First-principles data

We ran HSE06+D3 on WAl4 in No. 8 and found that its magnetization M is 0.03 μB/atom.

When RbFeMo2O8 in P-3m1 is calculated with revPBE (remark: in its own antiferromagnetic order), the magnetization M is 0.00 μB/atom.

When D022 VAl3 in I4/mmm is calculated with revPBE, the magnetization M is 0.00 μB/atom.

We ran AM05 on LaFe4Sb12 in Im-3 and found that its magnetization M is 0.04 μB/atom.

When Sc2Co in No. 140 is calculated with GGA-PBEsol, the magnetization M is 0.00 μB/atom.

When lacunar spinel GaV4Se8 in F-43m is calculated with SCAN, the magnetization M is 0.38 μB/atom. As measured, GaV4Se8 (rhombohedral distorted lacunar spinel, R3m) has a saturation moment per atom of 0.06538 μB (1.8 K, SQUID magnetometry).

When Heusler Ni2HfGa is calculated with B3LYP, the magnetization M is 0.06 μB/atom.

We ran HSE06+D3 on ilmenite (FeTiO3) (remark: D3 may have made this false) and found that its magnetization M is 0.80 μB/atom.

We ran DFT-LDA on GdAlO3 perovskite in Pnma (remark: in its own antiferromagnetic order) and found that its magnetization M is 0.00 μB/atom.

When C15 HfV2 in Fd-3m is calculated with LAK (remark: in its own antiferromagnetic order), the magnetization M is 0.00 μB/atom.

We ran vdW-DF-cx on Be3Mn4Si3O12S in P-43n (remark: in its own antiferromagnetic order) and found that its magnetization M is 0.00 μB/atom.

We ran GGA-PBE on Fe2As in P4/nmm (remark: in its own antiferromagnetic order) and found that its magnetization M is 0.00 μB/atom.

When Yb2CdS4 in No. 227 is calculated with B3LYP (remark: in its own antiferromagnetic order), the magnetization M is 0.00 μB/atom.

We ran GGA-PBE on Pd and found that its magnetization M is 0.00 μB/atom.

We ran vdW-DF2 on Heusler Ru2MnSi in No. 225 (remark: in its own antiferromagnetic order) and found that its magnetization M is 0.00 μB/atom.

We ran RPBE on bcc V and found that its magnetization M is 0.00 μB/atom.

We ran r²SCAN+D3 on CrSi in No. 198 and found that its magnetization M is 0.30 μB/atom.

When calcite-type FeBO3 in R-3c is calculated with optB86b-vdW (remark: in its own antiferromagnetic order), the magnetization M is 0.00 μB/atom.

We ran optB86b-vdW on Cr2(SO4)3 in No. 148 (remark: in its own antiferromagnetic order) and found that its magnetization M is 0.00 μB/atom.

When haydeeite (Cu3Mg(OH)6Cl2) is calculated with r²SCAN, the magnetization M is 0.17 μB/atom.

We ran PBE0 on C15 ZrCo2 (remark: in its own antiferromagnetic order) and found that its magnetization M is 0.00 μB/atom.

When CeRhAs in No. 62 is calculated with r²SCAN+D3 (remark: in its own antiferromagnetic order), the magnetization M is 0.00 μB/atom.

We ran HSE06+D3 on CuAl2-type Zr2Ni and found that its magnetization M is 0.00 μB/atom.

When tetragonal U3Si is calculated with GGA-PBEsol, the magnetization M is 0.00 μB/atom.